Relaxed structures from a DFT study of Mg on Ge's site in GeO2 (P3121)

They can include metastable forms and reference structures, such as a clean host or a free molecule. Learned potentials proposed many of the starting structures, and made any amorphous part.

A periodic cell (Ge23MgO48, charge +2), relaxed in r2SCAN with forces of up to 0.38 eV/Å left:
72
Lattice="-4.9875 -8.6387 0 -9.9751 0 0 0 0 -11.3487" pbc="T T T"
O -4.487 -4.359 -11.204
O -9.11 -4.722 -10.833
O -1.283 -0.387 -10.591
O -8.782 -7.475 -10.07
O -11.224 -3.064 -10.04
O -4.248 -6.406 -9.89
O -6.125 -3.126 -9.855
Ge -10.184 -4.37 -9.486
Ge -2.713 -0.083 -9.516
Ge -5.146 -4.648 -9.423
Mg -4.75 -8.119 -9.095
O -11.199 -5.76 -9.082
O -3.675 -1.467 -9.09
O -7.173 -0.451 -9.093
O -6.545 -5.481 -8.711
O -8.48 -0.98 -8.735
O -6.608 -8.192 -8.186
O -4 -4.147 -8.17
O -9.214 -3.869 -8.099
O -11.586 -8.555 -7.883
Ge -11.088 -6.8 -7.677
Ge -3.535 -2.528 -7.668
Ge -8.511 -2.399 -7.475
Ge -6.353 -6.603 -7.371
O -4.614 -6.986 -7.14
O -9.413 -6.902 -7.115
O -1.852 -2.604 -7.146
O -6.877 -2.716 -6.994
O -11.974 -6.153 -6.302
O -4.349 -1.767 -6.299
O -9.432 -1.583 -6.218
O -7.077 -6.028 -5.915
Ge -13.621 -6.385 -5.743
Ge -5.979 -1.941 -5.671
Ge -1.137 -1.85 -5.72
Ge -8.817 -6.185 -5.604
O -4.26 -4.809 -5.268
O -1.784 -0.247 -5.329
O -9.417 -4.588 -5.221
O -6.597 -0.372 -5.166
O -13.792 -7.47 -4.369
O -6.137 -2.969 -4.253
O -8.954 -7.285 -4.239
O -11.311 -2.814 -4.247
Ge -7.771 -8.549 -3.904
Ge -5.137 -4.336 -3.809
Ge -7.663 -0.053 -3.788
Ge -10.324 -4.187 -3.748
O -3.747 -1.312 -3.461
O -6.255 -5.575 -3.253
O -11.363 -5.545 -3.309
O -8.585 -1.459 -3.27
O -6.783 -8.256 -2.462
O -4.025 -3.932 -2.477
O -9.26 -3.975 -2.357
O -11.764 -8.2 -2.345
Ge -3.434 -2.308 -2.06
Ge -6.111 -6.724 -1.94
Ge -11.122 -6.621 -1.929
Ge -8.416 -2.506 -1.863
O -1.778 -2.467 -1.477
O -9.455 -6.894 -1.44
O -4.426 -6.946 -1.45
O -6.773 -2.979 -1.431
O -4.378 -1.69 -0.666
O -6.881 -6.144 -0.453
O -11.955 -5.937 -0.496
O -9.186 -1.774 -0.437
Ge -3.697 -5.971 -0.185
Ge -5.597 -2.846 -0.147
Ge -8.586 -6.298 -0.039
Ge -10.888 -1.965 -0.034

A periodic cell (Ge23MgO48, charge +4), relaxed in r2SCAN with forces of up to 0.63 eV/Å left:
72
Lattice="-4.9875 -8.6387 0 -9.9751 0 0 0 0 -11.3487" pbc="T T T"
Ge -11.052 -2.1 -11.271
O -9.263 -4.73 -10.882
O -4.06 -4.456 -10.804
O -1.645 -0.497 -10.81
O -6.868 -0.438 -10.743
O -8.656 -7.377 -10.032
O -6.479 -3.131 -10.011
O -11.259 -3.12 -9.836
Mg -10.379 -8.247 -9.593
O -7.953 -0.699 -9.634
Ge -10.268 -4.518 -9.459
Ge -5.301 -4.361 -9.546
Ge -2.568 -0.028 -9.419
O -11.087 -6.083 -9.083
O -6.114 -5.866 -9.147
O -12.955 -8.294 -8.88
O -3.974 -1.052 -8.93
O -4.458 -3.858 -8.085
O -11.686 -8.398 -7.961
O -6.641 -8.31 -7.976
O -9.256 -4.329 -8.026
Ge -6.026 -6.699 -7.59
Ge -3.855 -2.291 -7.605
Ge -11.213 -6.698 -7.393
O -2.169 -2.514 -7.186
O -4.379 -6.825 -7.014
O -9.566 -7.114 -6.926
O -7.083 -2.869 -6.791
Ge -8.763 -3.307 -6.717
O -6.991 -5.926 -6.318
O -9.628 -1.868 -6.251
O -12.006 -5.736 -6.195
O -4.641 -1.558 -6.216
Ge -1.353 -1.901 -5.76
Ge -8.568 -6.346 -5.693
Ge -3.669 -6.091 -5.58
Ge -6.235 -1.877 -5.574
O -9.171 -4.608 -5.353
O -6.926 -0.304 -5.2
O -1.865 -0.316 -5.209
O -4.258 -4.51 -5.079
O -11.458 -3.039 -4.395
O -8.716 -7.183 -4.164
O -13.812 -7.148 -4.181
O -6.279 -2.817 -4.067
Ge -10.33 -4.278 -3.917
Ge -12.851 -8.566 -3.746
Ge -7.775 -8.626 -3.744
Ge -5.328 -4.236 -3.716
O -11.135 -5.794 -3.588
O -6.338 -5.608 -3.336
O -8.916 -1.272 -3.304
O -3.839 -1.32 -3.248
O -9.314 -3.967 -2.527
O -11.805 -8.235 -2.359
O -6.739 -8.304 -2.349
O -4.257 -3.949 -2.192
Ge -11.061 -6.674 -2.05
Ge -6.139 -6.707 -1.961
Ge -8.689 -2.412 -1.981
Ge -3.678 -2.223 -1.759
O -7.007 -2.699 -1.512
O -4.456 -6.758 -1.421
O -9.525 -7.077 -1.292
O -2.062 -2.686 -1.277
O -11.92 -5.641 -0.871
Ge -3.652 -5.293 -0.915
O -6.926 -5.942 -0.576
O -9.402 -1.882 -0.458
O -4.646 -1.591 -0.428
Ge -8.563 -6.234 -0.077
Ge -6.313 -2.076 -0.046

A periodic cell (Ge23MgO48, charge +1, atomic moments summing to 0.9 μB), relaxed in r2SCAN with forces of up to 0.54 eV/Å left:
72
Lattice="-4.9875 -8.6387 0 -9.9751 0 0 0 0 -11.3487" pbc="T T T"
Ge -8.597 -6.258 -11.34
O -4.466 -4.351 -11.213
O -1.505 -0.381 -10.869
O -9.164 -4.686 -10.818
O -11.314 -3.093 -10.058
O -8.715 -7.376 -9.973
O -4.304 -6.377 -9.855
O -6.12 -3.099 -9.889
Ge -2.643 -0.05 -9.551
Ge -5.148 -4.609 -9.424
Ge -10.216 -4.326 -9.441
O -12.229 -8.554 -9.205
O -3.637 -1.392 -9.052
O -11.242 -5.707 -9.03
Mg -14.294 -8.114 -8.868
O -9.123 -1.354 -8.876
O -6.539 -5.389 -8.644
O -11.248 -8.431 -8.259
O -6.461 -8.173 -8.284
O -3.993 -4.1 -8.184
O -9.293 -4.02 -7.978
Ge -3.538 -2.482 -7.662
Ge -10.978 -6.722 -7.634
Ge -8.683 -2.398 -7.574
Ge -6.292 -6.617 -7.42
O -4.543 -6.974 -7.105
O -9.32 -6.898 -7.071
O -6.983 -2.63 -7.14
O -1.876 -2.616 -7.093
O -4.429 -1.779 -6.311
O -11.92 -6.2 -6.244
O -9.387 -1.751 -6.056
O -6.975 -6.091 -5.912
Ge -6.095 -1.98 -5.776
Ge -13.579 -6.365 -5.698
Ge -1.114 -1.907 -5.668
Ge -8.711 -6.175 -5.57
O -1.762 -0.293 -5.308
O -4.215 -4.786 -5.25
O -9.377 -4.62 -5.16
O -6.67 -0.399 -5.227
O -6.22 -3.016 -4.35
O -13.774 -7.448 -4.327
O -8.897 -7.282 -4.215
O -11.351 -2.898 -4.216
Ge -7.743 -8.57 -3.891
Ge -5.17 -4.318 -3.833
Ge -7.671 -0.082 -3.802
Ge -10.314 -4.229 -3.704
O -3.726 -1.326 -3.451
O -11.356 -5.581 -3.251
O -6.252 -5.584 -3.264
O -8.619 -1.454 -3.249
O -6.757 -8.258 -2.456
O -4.081 -3.915 -2.49
O -11.725 -8.255 -2.375
O -9.218 -4.008 -2.344
Ge -3.394 -2.332 -2.06
Ge -11.126 -6.679 -1.886
Ge -6.126 -6.712 -1.926
Ge -8.43 -2.509 -1.848
O -6.76 -2.937 -1.468
O -1.752 -2.575 -1.488
O -9.466 -6.928 -1.367
O -4.446 -6.941 -1.427
O -4.35 -1.696 -0.681
O -6.913 -6.056 -0.482
O -11.975 -6.023 -0.453
O -9.216 -1.785 -0.445
Ge -5.583 -2.84 -0.177
Ge -3.719 -5.991 -0.144
Ge -10.913 -1.983 -0.022

A periodic cell (Ge53MgO108, charge +2), relaxed in r2SCAN with forces of up to 0.17 eV/Å left:
162
Lattice="7.4813 -4.3193 -11.3487 0 8.6387 -11.3487 7.4813 4.3193 11.3487" pbc="T T T"
Mg 7.706 4.908 -20.483
O 5.861 4.993 -19.572
O 8.1 2.714 -17.535
Ge 6.427 2.474 -17.011
O 5.789 4.037 -16.495
O 8.709 5.62 -15.732
O 6.206 1.407 -15.637
O 3.627 5.607 -15.559
Ge 7.215 0.049 -15.151
Ge 9.812 4.353 -15.179
Ge 4.723 4.308 -15.111
O 8.741 3.05 -14.696
O 6.265 7.272 -14.664
O 11.202 7.333 -14.658
O 8.263 0.455 -13.795
O 10.826 4.721 -13.774
O 5.678 4.709 -13.643
Ge 8.827 2.034 -13.252
Ge 6.576 6.225 -13.301
Ge 11.435 6.289 -13.261
O 3.167 5.751 -12.759
O 8.251 5.998 -12.835
O 5.508 1.64 -12.724
O 7.909 2.912 -12.001
O 5.677 6.671 -11.826
O 10.665 6.962 -11.813
Ge 4.394 5.501 -11.558
Ge 8.752 -1.512 -11.448
Ge 6.346 2.401 -11.376
Ge 8.977 6.702 -11.367
O 8.084 0.126 -11.164
O 5.396 3.943 -10.896
O 8.235 8.231 -10.922
O 10.804 3.95 -10.84
O 13.625 8.277 -10.547
O 11.169 1.264 -9.959
O 13.647 5.602 -9.958
O 8.765 5.666 -9.958
O 8.189 -2.055 -9.877
O 6.268 1.532 -9.865
O 3.707 5.517 -9.918
Ge 7.262 0.018 -9.564
Ge 7.262 8.555 -9.478
Ge 12.22 8.695 -9.48
Ge 9.801 4.335 -9.442
Ge 4.647 4.195 -9.189
O 2.81 8.346 -9.129
O 8.729 3.029 -8.98
O 6.267 7.185 -8.988
O 11.23 7.375 -8.937
O 5.906 -0.909 -8.836
O 3.64 2.848 -8.789
O 1.491 7.794 -8.64
O 8.315 0.345 -8.172
O 0.87 4.853 -8.192
O 10.834 4.716 -8.058
O 8.281 8.917 -8.077
O 5.873 4.573 -8.01
O 3.577 8.712 -8.022
Ge 8.876 1.914 -7.618
Ge 6.485 6.185 -7.559
Ge 6.165 -2.011 -7.501
Ge 1.524 6.311 -7.51
Ge 11.418 6.285 -7.547
Ge 3.823 1.757 -7.392
O 7.852 -2.529 -7.162
O 10.546 1.702 -7.1
O 3.171 5.966 -7.053
O 8.154 5.962 -7.066
O 13.126 6.182 -7.123
O 5.512 1.559 -6.972
O 5.567 10.257 -7.035
O 10.49 -1.792 -6.305
O 8.033 2.586 -6.214
O 5.667 6.879 -6.157
O 13.036 2.594 -6.137
O 10.601 6.967 -6.142
O 5.41 -1.598 -5.999
O 3.014 2.508 -6.021
Ge 8.831 -1.95 -5.779
Ge 6.386 2.348 -5.655
Ge 11.347 2.387 -5.689
Ge 8.926 6.702 -5.654
Ge 3.721 -1.918 -5.569
Ge 1.321 2.305 -5.581
Ge 4.001 6.683 -5.64
O 8.204 -0.386 -5.283
O 0.704 3.915 -5.208
O 5.714 3.906 -5.188
O 10.721 3.957 -5.194
O 3.345 8.262 -5.223
O 8.265 8.261 -5.17
O 3.114 -0.361 -5.042
O 11.163 1.323 -4.292
O 3.73 5.637 -4.253
O 6.238 1.333 -4.215
O 8.714 5.668 -4.24
O 6.201 9.919 -4.222
Ge 7.284 -0.014 -3.819
Ge 12.242 0.033 -3.786
Ge 4.722 4.262 -3.769
Ge 9.708 4.29 -3.788
Ge 7.253 8.584 -3.755
Ge 2.138 -0.001 -3.606
O 3.656 2.956 -3.265
O 8.642 2.969 -3.327
O 13.588 3.105 -3.279
O 6.208 7.247 -3.285
O 11.198 7.272 -3.285
O 8.707 11.534 -3.115
O 8.319 0.313 -2.429
O 13.225 0.434 -2.367
O 5.727 4.617 -2.363
O 10.702 4.63 -2.362
O 8.242 8.899 -2.321
O 3.124 0.4 -2.203
Ge 8.865 1.912 -1.929
Ge 13.834 2.022 -1.911
Ge 6.376 6.18 -1.885
Ge 11.322 6.197 -1.887
Ge 3.811 1.974 -1.805
Ge 8.953 10.411 -1.776
O 10.557 1.76 -1.465
O 0.554 1.862 -1.421
O 8.04 5.906 -1.372
O 2.991 6.056 -1.368
O 5.649 10.496 -1.425
O 5.473 1.65 -1.328
O 8.045 2.544 -0.503
O 13.031 2.638 -0.452
O 5.562 6.883 -0.483
O 10.503 6.944 -0.504
O 2.999 2.753 -0.436
O 8.197 11.111 -0.332
Ge 6.381 2.326 0.025
Ge 11.331 2.448 -0.045
Ge 8.841 6.635 0.016
Ge 3.887 6.678 0.014
Ge 6.476 10.999 0.032
O 5.809 3.915 0.516
O 10.704 3.977 0.541
O 8.227 8.217 0.484
O 11.139 1.279 1.279
O 6.204 1.247 1.418
O 8.676 5.639 1.466
Ge 4.749 4.27 1.878
Ge 9.673 4.273 1.949
Ge 7.245 8.621 1.888
O 3.759 2.864 2.301
O 8.642 2.912 2.377
O 6.225 7.321 2.457
O 5.718 4.652 3.305
O 10.632 4.551 3.41
Ge 3.937 1.851 3.712
Ge 8.842 1.865 3.788
Ge 6.37 6.203 3.818
O 10.529 1.692 4.306
O 8.038 5.953 4.323
O 8.049 2.54 5.213
Ge 6.375 2.331 5.719
O 5.769 3.919 6.178
O 8.539 5.602 7.189

A periodic cell (Ge23MgO48, charge +2), relaxed in HSE06 with forces of up to 0.21 eV/Å left:
72
Lattice="-4.9875 -8.6387 0 -9.9751 0 0 0 0 -11.3487" pbc="T T T"
O -4.599 -4.386 -11.238
O -9.1 -4.783 -10.79
O -1.277 -0.439 -10.556
O -8.733 -7.51 -10.115
O -11.222 -3.127 -10.1
O -4.255 -6.357 -9.902
O -6.106 -3.075 -9.866
Ge -10.165 -4.365 -9.489
Ge -2.68 -0.066 -9.505
Ge -5.164 -4.578 -9.416
Mg -4.737 -8.089 -9.139
O -7.179 -0.348 -9.057
O -11.137 -5.735 -9.017
O -3.612 -1.414 -9.024
O -6.503 -5.429 -8.683
O -8.443 -0.892 -8.69
O -6.581 -8.109 -8.227
O -3.998 -4.078 -8.222
O -9.197 -3.753 -8.178
O -11.573 -8.504 -7.882
Ge -3.525 -2.505 -7.654
Ge -11.07 -6.777 -7.64
Ge -8.498 -2.343 -7.493
Ge -6.307 -6.559 -7.39
O -4.608 -6.96 -7.124
O -9.43 -6.914 -7.073
O -1.881 -2.632 -7.107
O -6.91 -2.677 -6.965
O -11.993 -6.159 -6.31
O -4.382 -1.808 -6.312
O -9.459 -1.607 -6.254
O -7.07 -6.066 -5.957
Ge -13.607 -6.408 -5.739
Ge -5.98 -1.959 -5.663
Ge -1.122 -1.902 -5.718
Ge -8.769 -6.25 -5.597
O -1.786 -0.343 -5.303
O -4.233 -4.863 -5.234
O -9.381 -4.691 -5.184
O -6.569 -0.422 -5.11
O -13.744 -7.509 -4.405
O -8.875 -7.344 -4.262
O -6.088 -3.01 -4.288
O -11.233 -2.879 -4.284
Ge -7.737 -8.606 -3.897
Ge -5.108 -4.351 -3.819
Ge -10.29 -4.242 -3.762
Ge -7.64 -0.059 -3.778
O -3.71 -1.325 -3.418
O -11.345 -5.536 -3.273
O -6.215 -5.56 -3.249
O -8.543 -1.442 -3.244
O -6.749 -8.232 -2.51
O -4.025 -3.921 -2.499
O -11.795 -8.153 -2.352
O -9.264 -3.951 -2.386
Ge -6.134 -6.714 -1.969
Ge -3.461 -2.326 -2.04
Ge -11.183 -6.598 -1.903
Ge -8.454 -2.503 -1.874
O -9.552 -6.871 -1.39
O -4.489 -6.935 -1.421
O -6.846 -2.975 -1.395
O -1.833 -2.413 -1.445
O -4.437 -1.746 -0.69
O -6.954 -6.158 -0.532
O -12.048 -5.914 -0.518
O -9.242 -1.804 -0.469
Ge -3.763 -5.963 -0.192
Ge -5.652 -2.864 -0.168
Ge -8.612 -6.323 -0.049
Ge -10.911 -1.987 -0.03

A periodic cell (Ge23MgO48, charge +2), relaxed in DD-RSH-CAM:
72
Lattice="-4.9875 -8.6387 0 -9.9751 0 0 0 0 -11.3487" pbc="T T T"
O -4.654 -4.425 -11.254
O -9.083 -4.838 -10.738
O -1.249 -0.492 -10.53
O -8.656 -7.545 -10.161
O -11.19 -3.172 -10.153
O -4.273 -6.343 -9.908
O -6.066 -3.077 -9.887
Ge -10.141 -4.356 -9.485
Ge -2.624 -0.066 -9.512
Ge -5.154 -4.56 -9.429
Mg -4.712 -8.056 -9.123
O -11.076 -5.708 -8.964
O -3.534 -1.382 -8.982
O -7.196 -0.308 -8.99
O -6.449 -5.382 -8.645
O -8.437 -0.832 -8.622
O -6.549 -8.046 -8.275
O -3.982 -4.032 -8.289
O -9.198 -3.653 -8.234
O -11.613 -8.446 -7.853
Ge -3.521 -2.499 -7.665
Ge -11.077 -6.753 -7.616
Ge -8.511 -2.293 -7.49
Ge -6.292 -6.54 -7.401
O -4.62 -6.926 -7.107
O -1.919 -2.648 -7.067
O -9.473 -6.915 -7.031
O -6.956 -2.621 -6.934
O -4.422 -1.845 -6.361
O -12.029 -6.165 -6.328
O -9.504 -1.626 -6.272
O -7.1 -6.114 -5.995
Ge -13.611 -6.424 -5.737
Ge -5.979 -1.97 -5.666
Ge -1.133 -1.931 -5.718
Ge -8.766 -6.286 -5.59
O -1.808 -0.406 -5.291
O -4.232 -4.916 -5.199
O -9.383 -4.764 -5.147
O -6.542 -0.465 -5.069
O -13.702 -7.552 -4.454
O -8.836 -7.381 -4.284
O -6.034 -3.032 -4.325
O -11.181 -2.905 -4.306
Ge -7.725 -8.632 -3.903
Ge -5.089 -4.356 -3.82
Ge -10.27 -4.253 -3.761
Ge -7.616 -0.062 -3.782
O -3.669 -1.329 -3.388
O -11.324 -5.497 -3.227
O -6.176 -5.547 -3.242
O -8.475 -1.431 -3.212
O -6.744 -8.197 -2.559
O -4.031 -3.9 -2.519
O -11.817 -8.088 -2.386
O -9.25 -3.918 -2.422
Ge -6.158 -6.703 -1.991
Ge -3.465 -2.337 -2.035
Ge -11.223 -6.568 -1.888
Ge -8.448 -2.505 -1.879
O -4.554 -6.922 -1.395
O -6.877 -2.979 -1.361
O -1.867 -2.378 -1.414
O -9.63 -6.838 -1.334
O -4.464 -1.811 -0.715
O -7.017 -6.163 -0.603
O -12.129 -5.917 -0.545
O -9.272 -1.845 -0.507
Ge -3.815 -5.971 -0.192
Ge -5.663 -2.903 -0.183
Ge -8.627 -6.34 -0.051
Ge -10.909 -2.005 -0.033

A periodic cell (Ge23MgO48, net moment 2 μB), relaxed in HSE06 with forces of up to 0.13 eV/Å left:
72
Lattice="-4.9875 -8.6387 0 -9.9751 0 0 0 0 -11.3487" pbc="T T T"
Ge -8.608 -6.27 -11.328
Ge -11.068 -2 -11.304
O -4.25 -4.558 -10.864
O -6.646 -0.253 -10.875
O -9.214 -4.739 -10.791
O -1.669 -0.439 -10.795
O -13.993 -7.19 -10.124
O -8.693 -7.335 -9.959
O -11.294 -3.114 -9.984
O -6.242 -2.867 -9.981
Ge -5.263 -4.185 -9.469
Mg -7.961 -0.155 -9.527
Ge -7.66 -8.631 -9.446
Ge -10.223 -4.357 -9.419
O -11.248 -5.708 -8.962
O -6.263 -5.514 -8.956
O -9.036 -1.499 -8.861
O -3.7 -1.273 -8.9
O -11.658 -8.263 -8.101
O -6.672 -8.154 -8.098
O -4.221 -3.872 -8.11
O -9.302 -4.083 -7.967
Ge -6.099 -6.6 -7.601
Ge -11.03 -6.684 -7.545
Ge -8.703 -2.48 -7.535
Ge -3.606 -2.351 -7.539
O -4.433 -6.83 -7.128
O -7.019 -2.671 -7.053
O -9.404 -6.938 -7.018
O -1.988 -2.629 -6.983
O -11.926 -6.103 -6.177
O -6.926 -6.009 -6.185
O -4.52 -1.714 -6.204
O -9.434 -1.871 -6.056
Ge -3.615 -6.262 -5.694
Ge -6.165 -1.988 -5.709
Ge -8.562 -6.254 -5.649
Ge -11.094 -1.998 -5.609
O -4.2 -4.72 -5.152
O -6.781 -0.438 -5.196
O -9.203 -4.738 -5.112
O -1.727 -0.438 -5.144
O -13.762 -7.349 -4.346
O -8.71 -7.335 -4.29
O -6.238 -3.011 -4.299
O -11.26 -3.052 -4.232
Ge -5.202 -4.301 -3.786
Ge -7.745 -0.008 -3.807
Ge -2.724 -0.021 -3.784
Ge -10.179 -4.314 -3.73
O -6.249 -5.602 -3.295
O -3.728 -1.334 -3.266
O -11.2 -5.628 -3.238
O -8.76 -1.287 -3.226
O -11.737 -8.211 -2.442
O -6.73 -8.223 -2.41
O -9.161 -3.897 -2.38
O -4.213 -3.918 -2.399
Ge -11.103 -6.703 -1.875
Ge -6.159 -6.667 -1.926
Ge -8.557 -2.35 -1.854
Ge -3.576 -2.378 -1.875
O -4.499 -6.869 -1.411
O -1.937 -2.618 -1.355
O -6.906 -2.526 -1.365
O -9.475 -6.936 -1.337
O -11.971 -5.961 -0.542
O -6.979 -6.023 -0.537
O -9.429 -1.733 -0.474
O -4.395 -1.687 -0.516
Ge -3.664 -6.046 -0.14
Ge -6.063 -1.777 -0.01

A periodic cell (Ge23MgO48, net moment 2 μB), relaxed in DD-RSH-CAM:
72
Lattice="-4.9875 -8.6387 0 -9.9751 0 0 0 0 -11.3487" pbc="T T T"
Ge -8.621 -6.301 -11.331
Ge -11.069 -2.015 -11.317
O -6.672 -0.321 -10.951
O -9.219 -4.802 -10.763
O -4.245 -4.613 -10.847
O -1.674 -0.494 -10.771
O -13.912 -7.204 -10.111
O -8.651 -7.367 -9.991
O -11.23 -3.123 -10.01
O -6.205 -2.895 -10.032
Mg -7.875 -0.179 -9.564
Ge -5.239 -4.18 -9.488
Ge -7.634 -8.634 -9.447
Ge -10.197 -4.354 -9.425
O -11.209 -5.67 -8.916
O -6.201 -5.495 -8.938
O -3.661 -1.232 -8.851
O -8.964 -1.437 -8.824
O -4.222 -3.816 -8.152
O -6.663 -8.1 -8.137
O -11.688 -8.171 -8.033
O -9.297 -4.021 -8.002
Ge -6.092 -6.581 -7.608
Ge -11.045 -6.588 -7.487
Ge -8.703 -2.453 -7.534
Ge -3.623 -2.333 -7.537
O -4.469 -6.803 -7.075
O -9.454 -6.886 -6.974
O -7.056 -2.646 -7.018
O -2.04 -2.614 -6.948
O -11.988 -6.067 -6.17
O -6.96 -6.02 -6.231
O -4.568 -1.733 -6.236
O -9.481 -1.908 -6.084
Ge -3.648 -6.262 -5.665
Ge -6.179 -1.992 -5.702
Ge -8.551 -6.262 -5.641
Ge -11.109 -2.03 -5.607
O -6.797 -0.477 -5.168
O -9.204 -4.788 -5.077
O -4.234 -4.756 -5.113
O -1.715 -0.496 -5.109
O -13.733 -7.371 -4.362
O -8.648 -7.363 -4.329
O -11.236 -3.096 -4.264
O -6.211 -3.017 -4.321
Ge -5.208 -4.287 -3.773
Ge -7.739 -0.011 -3.805
Ge -2.691 -0.026 -3.782
Ge -10.174 -4.33 -3.729
O -6.232 -5.567 -3.259
O -11.162 -5.622 -3.201
O -8.728 -1.269 -3.199
O -3.674 -1.312 -3.235
O -11.732 -8.176 -2.487
O -6.716 -8.176 -2.444
O -9.179 -3.861 -2.413
O -4.21 -3.877 -2.435
Ge -11.115 -6.708 -1.871
Ge -6.169 -6.646 -1.927
Ge -8.567 -2.352 -1.866
Ge -3.578 -2.373 -1.882
O -4.543 -6.832 -1.388
O -6.946 -2.564 -1.369
O -9.517 -6.929 -1.306
O -1.971 -2.605 -1.33
O -7.026 -6.055 -0.566
O -12.01 -5.998 -0.571
O -4.437 -1.739 -0.555
O -9.462 -1.772 -0.512
Ge -3.672 -6.072 -0.14
Ge -6.085 -1.814 -0.054
